{"formula": "SrMnO3", "sg": "I4/mcm", "xc": "DFT-PBEsol", "lattice parameter a [Å]": 5.336, "cell length c [Å]": 7.549}
{"formula": "TiSi", "sg": "#65", "xc": "DFT-PBEsol", "lattice parameter a [Å]": 3.612, "unit-cell parameter b [Å]": 4.141, "cell length c [Å]": 3.791, "ρ [g cm⁻³]": 4.449, "⟨d_NN⟩ [Å]": 2.618, "minimum nearest-neighbour distance [Å]": 2.618, "lab value": "TiSi (Pnma): density = 4.32 g/cm³ (X-ray)"}
{"formula": "Hf3WAl2C2", "sg": "#156", "case": "Si on the C site (next to 3 Hf and 3 W), 12.5% Si-doped", "xc": "DFT-r2SCAN", "lattice parameter a [Å]": 3.242, "cell length c [Å]": 14.10, "average bond length at the dopant site (6 nearest neighbors) [Å]": 2.424, "relative variation of the volume per atom [%]": 3.559}
{"formula": "TiSiC2", "sg": "P3m1", "case": "N substituting for C (site 4 of 6), 1 in 18", "xc": "DFT-PBE", "lattice parameter a [Å]": 3.191, "cell length c [Å]": 16.00, "average bond length at the dopant site (4 nearest neighbors) [Å]": 1.983, "relative variation of the volume per atom [%]": -0.450}
{"formula": "Sn2Ge7Si3", "sg": "#156", "case": "In on the Sn site (next to 4 Ge), 16.7% In-doped", "xc": "DFT-PBE", "lattice parameter a [Å]": 4.093, "cell length c [Å]": 20.49, "average bond length at the dopant site (4 nearest neighbors) [Å]": 2.612, "relative variation of the volume per atom [%]": -0.184}
{"formula": "GeCrTe3", "sg": "#148", "xc": "PBE+D3(BJ)", "lattice parameter a [Å]": 6.822, "cell length c [Å]": 19.69, "ρ [g cm⁻³]": 6.369, "⟨d_NN⟩ [Å]": 2.590, "average interlayer distance d [Å]": 6.565, "lab value": "a = 6.827, c = 20.562 Å (trigonal R-3 layered, single crystal, hexagonal setting, literature diffraction), density = 6.091 g/cm³ (trigonal, 293 K, calculated from X-ray cell)"}
{"formula": "CdHg2Te3", "sg": "#3", "xc": "DFT (LDA)", "lattice parameter a [Å]": 6.454, "unit-cell parameter b [Å]": 6.453, "cell length c [Å]": 10.17}
{"formula": "C11b Hf2Cu", "case": "Ni on the Cu site, biaxial ε_∥ = -0.8% on (001), doping level 1/9", "xc": "DFT-PBEsol", "lattice parameter a [Å]": 3.109, "cell length c [Å]": 11.08, "average bond length at the dopant site (12 nearest neighbors) [Å]": 2.889, "relative variation of the volume per atom [%]": -0.415}
{"formula": "YSc2AlN4", "sg": "#8", "case": "C on the N site (next to 1 Al, 4 Sc and 1 Y), site fraction 1/16", "xc": "DFT-r2SCAN", "lattice parameter a [Å]": 10.54, "unit-cell parameter b [Å]": 3.172, "cell length c [Å]": 5.667, "average bond length at the dopant site (6 nearest neighbors) [Å]": 2.270, "relative variation of the volume per atom [%]": 0.756}
{"formula": "TiGeSi", "sg": "#13", "xc": "DFT-PBEsol", "lattice parameter a [Å]": 4.873, "unit-cell parameter b [Å]": 8.367, "cell length c [Å]": 4.956, "ρ [g cm⁻³]": 5.606, "⟨d_NN⟩ [Å]": 2.566, "β (conventional cell) [degrees]": 119.4}
{"formula": "Si2GeSn", "sg": "#156", "case": "Al on the Si site (next to 1 Si and 3 Sn), site fraction 1/18", "xc": "DFT-PBE", "lattice parameter a [Å]": 4.110, "cell length c [Å]": 6.822, "average bond length at the dopant site (4 nearest neighbors) [Å]": 2.567, "relative variation of the volume per atom [%]": 0.270}
{"formula": "ZrBr3", "sg": "P63/mcm", "xc": "PBE+D3(BJ)", "lattice parameter a [Å]": 6.718, "cell length c [Å]": 6.176, "lab value": "a = 6.75, c = 6.32 Å (β-TiCl3 type, X-ray diffraction)"}